First-principles data

GaAlSe3 (R-3c) by PBEsol -> a 6.478 Å, length of lattice vector c 17.78 Å, theoretical density 5.144 g cm⁻³, average distance from each atom to its closest neighbor 2.396 Å
VTe2, 2D form by LDA -> work function 4.9 eV
orthorhombic GaAl2N3 (Cmc2_1), (001) in-plane biaxial strain of -2.4% by PBEsol (remark: without LO-TO splitting) -> highest phonon wavenumber at q = 0 (without LO–TO splitting) 821 cm^-1
monoclinic NbWS4 (Cm) by GFN1-xTB (tight binding) -> V/N 16 Å³/atom
WZ GaAs, (0001) in-plane biaxial strain of +0.75% by GFN1-xTB (tight binding) (remark: without LO-TO splitting) -> highest phonon wavenumber at q = 0 (without LO–TO splitting) 210 cm^-1 [lab value: GaAs (P63mc): highest zone-centre phonon = 267 cm⁻¹ (nanostructure, Raman scattering at room temperature)]
orthorhombic SnGeO4 (Pmn2_1), ε_biax = -3% in the (010) plane, all other strains zero by SevenNet-0+D3(BJ) (machine-learned potential) -> strain-induced change in total energy 29.99 meV/atom, mean in-plane stress σ∥ (positive = tensile) -15.13 GPa
monoclinic Ge2Sb2Se2Te3 (Cm) by PBEsol -> a 13.07 Å, b 5.838 Å, length of lattice vector c 9.272 Å, theoretical density 6.137 g cm⁻³, average distance from each atom to its closest neighbor 2.745 Å, conventional unit cell angle β 134.7 degrees
In4TeSe2S (P3m1), P3m1 order with 25% unlike pairs by PBE+D3 -> calculated band gap 0.3 eV
cubic BaSrHfTiO6 (F-43m), under 10 GPa pressure by PBEsol -> a 7.945 Å, theoretical density 7.249 g cm⁻³, average distance from each atom to its closest neighbor 2.118 Å, shortest Hf–neighbor distance in the first coordination shell 2.040 Å, d_max from Hf to its first coordination shell 2.040 Å, (V − V0)/V0 -4.899 %
beta-In2Se3 (R-3m) by PBE+D3(BJ) -> bulk modulus B0 40 GPa [lab value: In2Se3 (beta' (monoclinic, layered), C2/m): bulk modulus = 41.7 GPa (powder, synchrotron XRD in diamond anvil cell)]
HfZrTe2Se2, 2D form by PBE -> work function 4.8 eV
rhombohedral Ge4SnSiN8 (R3m) by revPBE -> V/N 11 Å³/atom
GdFe4Al8 (I4/mmm) by r²SCAN -> DOS within ~0.4 eV of EF 0.488 states/eV per atom, spin polarisation of the electronic states near the Fermi level -38.70 %, largest single-site spin moment (m_max) 6.969 μ_B
monoclinic ZrSe3 (P2_1/m) by optB88-vdW -> calculated min. direct gap 0.670 eV
monoclinic CSi3 (C2/m) by PET-OMAD-S (machine-learned potential) -> V/N 15 Å³/atom
trigonal In4AlGaAs4Sb2 (P3m1), uniaxial strain ε = -2.4% along [1-100] by PET-OMAD-S (machine-learned potential) -> strain-induced change in total energy 3.593 meV/atom, uniaxial stress (tension positive) -1.657 GPa
cubic perovskite PbSnO3 (Pm-3m) by mBJ -> electron effective mass m* 0.31 mₑ
orthorhombic BaTiO3, +3% [010] uniaxial strain, lateral dimensions fixed by PBE -> average high-frequency dielectric constant 5.370, zero-frequency electronic refractive index (directional average) 2.317 [lab value: unstrained BaTiO3 (orthorhombic, Amm2): refractive index = 2.395 (at 589 nm, least principal value); unstrained BaTiO3 (tetragonal perovskite, P4mm): electronic permittivity = 5.3 (single crystal, ellipsometry)]
Fe2CoPd3Ni2 (Pmmm) by MACE-MPA-0 (machine-learned potential) -> V/N 13 Å³/atom
orthorhombic ZrSnGe2O8 (Cmmm) by PBEsol -> electron effective mass m* 0.30 mₑ
AgTaO3 (Pm-3m) by HSE06@PBE -> calculated min. direct gap 4.190 eV
Co3IrSi4 (R3) by GFN1-xTB (tight binding) -> isotropic shear modulus μ (Hill approximation) 61.99 GPa, isotropic Young's modulus in the Voigt–Reuss–Hill (VRH) scheme 165.9 GPa, elastic constant C11 258.5 GPa, elastic constant C12 136.2 GPa, elastic constant C13 130.5 GPa, elastic constant C33 231.9 GPa
trigonal InGa3Te4 (P3m1) by PET-OMat-S (machine-learned potential) (remark: doubtful: it includes the strain energy of another functional's geometry) -> formation energy -0.3 eV per atom
orthorhombic SrPbTi2O6 (Pmm2) by PBE (remark: doubtful: it includes the strain energy of another functional's geometry) -> formation energy -2.7 eV per atom
rhombohedral LiPNF (R3m) by PBE0@PBE -> calculated band gap 3.1 eV
rhombohedral Ti8C5 (R-3m), under 4 GPa pressure by PBE -> V/N 12 Å³/atom
orthorhombic TiFeO4 (C222), uniaxial strain ε = -1.5% along [110] by PBEsol -> net magnetization 0.0 Bohr magnetons per atom
cubic InB3Sb4 (P-43m) by PBEsol (remark: without LO-TO splitting) -> highest phonon wavenumber at q = 0 (without LO–TO splitting) 523 cm^-1
cubic HfN (Fm-3m), at the lattice parameters of TiN by PBE+SOC -> DOS within ~0.2 eV of EF 0.242 states/eV per atom, average vF 12.63 10⁵ m/s
tetragonal Ca2RuSnO6 (P4/mmm) by PBE -> formation energy -1.8 eV per atom
monoclinic W3MoSe2Te6 (Pm) by SCAN -> calculated band gap 0.0 eV
orthorhombic CoVO4 (Cmmm), (010) in-plane biaxial strain of -0.5% by CHGNet 0.3.0 (machine-learned potential) -> V/N 10 Å³/atom